Computed values

compound & space group & system & functional & remark & result & measured \\
\hline
ScHgCsCl$_{6}$ & P312 & - & r2SCAN & - & elastic constant C33 16.21 GPa; elastic constant C44 6.08 GPa; Poisson's ratio (Hill average) 0.369; longitudinal speed of sound in a polycrystal 2.651 km/s; transverse speed of sound in a polycrystal 1.207 km/s; elastic Debye temperature 124.9 K & - \\
MnNa$_{2}$F$_{4}$ & Fmmm & - & PBEsol+U & - & largest spin moment on one atom 4.410 μB & - \\
gallium monophosphide & R$\bar{3}$m & - & LDA & - & volume 19.8 Å³ per atom & GaP (F-43m): volume = 20.24 Å³/atom (diffraction) \\
LiNbO3-type ZnSnO3 & R3c & +1.5% biaxial strain in the (11-20) plane & PBE0 & - & calculated band gap 3.65 eV & unstrained ZnSnO3 (R3c): band gap = 3.4 eV \\
GaAlRe$_{2}$Si$_{2}$ & Pmma & - & HSE06 & - & density 10.83 g/cm³; mean distance to the nearest neighbour 2.552 Å & - \\
Sn$_{3}$Ag$_{2}$GeAs$_{6}$ & P1 & - & MACE-MPA-0 (machine-learned potential) & - & bulk modulus 45 GPa & - \\
Co$_{4}$PdPt$_{3}$ & P4mm & FM ordering & HSEsol & - & density of states within about 0.2 eV of the Fermi level 0.384 states/eV per atom; spin polarisation near the Fermi level -42.24 %; largest spin moment on one atom 2.360 μB & - \\
KSbI$_{4}$ & C2/m & - & TASK & - & hole mass (harmonic mean over directions) 0.734 m_e & - \\
CuPS$_{3}$ & C2/m & C2/m ordered phase, 43% dissimilar pairs & HSE06 & - & calculated band gap 0.00 eV & CuPS3 (P42/mnm): band gap = 2.2 eV (298 K, UV-vis diffuse reflectance) \\
tetragonal RuTa & - & ε$_{biax}$ = -1% in the (100) plane & WC & - & reflectance at 589 nm 52.03 %; refractive index at 589 nm 4.223; extinction coefficient at 589 nm 2.817; refractive index at 193 nm 1.290; extinction coefficient at 193 nm 3.177 & - \\
Al$_{8}$Ni$_{2}$PtIrAg$_{4}$ & Fmm2 & - & MACE-MPA-0 (machine-learned potential) & without LO-TO splitting & highest zone-center phonon 329 cm⁻¹ & - \\
Zn$_{4}$YBa$_{3}$ & P4/mmm & - & SevenNet-0 (machine-learned potential) & - & lowest optical phonon at the zone centre (negative if imaginary) 26.98 cm⁻¹ & - \\
Hf4PtPd & P4/mmm & -1.5% biaxial strain in the (001) plane & r2SCAN & - & density of states within about 0.2 eV of the Fermi level 0.554 states/eV per atom; energy relative to the unstrained cell 4.807 meV/atom; mean in-plane stress, positive in tension -2.385 GPa & - \\
InGa3SbAs3 & P1 & - & PET-OMat-S (machine-learned potential) & - & bulk modulus 52 GPa & - \\
magnesium telluride & R3m & - & HSE06 & - & lattice constant a 4.575 Å; lattice constant c 33.53 Å; density 3.736 g/cm³; mean distance to the nearest neighbour 2.798 Å & MgTe (wurtzite, P63mc): density = 3.85 g/cm³ \\
NiCo$_{2}$Fe$_{4}$Mn & I4/mmm & - & rVV10 & - & magnetic moment 2.10 μB per atom & - \\
BaSb$_{5}$O$_{8}$ & P4/m & - & r2SCAN & - & volume 17.0 Å³ per atom & - \\
ZnSb2Te & R3m & - & PET-OMAD-S+D3(BJ) (machine-learned potential) & - & bulk modulus 43 GPa & - \\
Sn$_{3}$Ge$_{12}$Si & R3m & ε$_{biax}$ = +0.8% in the (0001) plane & vdW-DF & - & calculated band gap 0.00 eV & - \\
Ca$_{3}$STe$_{2}$ & P$\bar{3}$m1 & - & AM05 & - & volume 28.3 Å³ per atom & - \\
Sc$_4$BiTeSeS & P2/m & - & r2SCAN & - & formation energy -1.51 eV per atom & - \\
W4Ir3RhCo2 & C2 & - & PBEsol & - & density 18.32 g/cm³; mean distance to the nearest neighbour 2.631 Å; lattice constant a 4.654 Å; lattice constant b 13.53 Å; lattice constant c 4.655 Å; β of the conventional cell 108.5 ° & - \\
Nb$_{2}$La$_{2}$CaO$_{9}$ & I4/mmm & - & HSE06 & - & formation energy -3.22 eV per atom & - \\
AlGaRh$_{2}$Fe$_{2}$Ti$_{2}$ & P$\bar{4}$m2 & - & r2SCAN+rVV10 & - & formation energy -0.67 eV per atom & - \\